According to G0W0 from r2SCAN (with r2SCAN's spin-orbit coupling added), Ga2TeSe2 [I41md] has a calculated direct bandgap Eg,dir (G0W0 with SOC) of 2.90 eV and a calculated difference between the direct and fundamental band gaps (G0W0+SOC) of 0.10 eV.
At the r2SCAN+rVV10 level, the Be4 P2 S1(10-14) surface [R-3m] (remark: perhaps lowered by a distortion) shows a γ_surf of 0.36 J m-2.
At the r2SCAN+U+rVV10 level, Mn2 O7 W1 [Immm] shows a calculated band gap of 1.03 eV.
According to r2SCAN, C1 Cr1 Ta1 [P4/mmm] has a maximum on-site magnetic moment of 2.37 μ_B, a magnetisation μ0M of 0.00 T, an absolute value of the spin polarization at EF of 0.00 % and an energy by which FM order is favored over the best competing order of -235 meV per magnetic atom.
At the HSE06 level, Fe3InO6 [Pc] shows a calculated direct band gap of 3.50 eV and a calculated band-gap energy (incl. SOC) of 3.48 eV.
At the r2SCAN+rVV10 level, Al2 S1 Te2 [Cmc21] shows a ΔHf of -0.72 eV per atom.
According to r2SCAN+U, AuV3O6 [P21] has a ρ_calc of 5.92 g/cm³, a decomposition energy (negative if stable) of 120 meV/atom and an electronic density of states at the Fermi level N(EF) of 0.09 per eV per atom.
According to r2SCAN+rVV10, Bi1 Co2 Se5 Y1 [Pm] has a net spin moment of 0.00 μB per atom.
At the r2SCAN level, Ce2 La1 O6 Y1 [P3m1] shows a ΔHf of -3.67 eV per atom.
At the AFQMC on cohesion (against r2SCAN) level, Mg4 P1 S4 Sc1 [I4/m] shows a change in cohesive energy on going from DFT to auxiliary-field QMC of 0.00 eV per atom.
At the r2SCAN level, K5 N3 Si1 [P21/m] (remark: the magnetic order is undecided) shows a maximum on-site magnetic moment of 0.18 μ_B and an energy by which FM order is favored over the best competing order of -3 meV per magnetic atom.
Experimentally, ZrAl3 (I4/mmm) has a formation enthalpy of -206 kJ/mol (at 298 K, by solution calorimetry). According to r2SCAN, D023 ZrAl3 has a ΔHf of -0.53 eV per atom.
At the HSE06 level, Ga1 O3 V1 [R3c] shows a HSE06 bulk modulus of 229 GPa, a G_HSE06 of 72 GPa and a Young's modulus E from the HSE06 hybrid functional of 195 GPa.
According to r2SCAN, VCo7 [P-6m2] has a maximum on-site magnetic moment of 1.93 μ_B, a magnetisation μ0M of 1.21 T and an absolute value of the spin polarization at EF of 59 %.
According to r2SCAN+rVV10, the (11-1) surface of SrCaAg2Bi2 [P21/m] has a γ_surf of 0.70 J m-2.
Experimentally, Re (P63/mmc) has a volume of 14.71 Å³/atom (diffraction). According to r2SCAN, Re [Im-3m] has a volume per atom of 14.8 A^3/atom.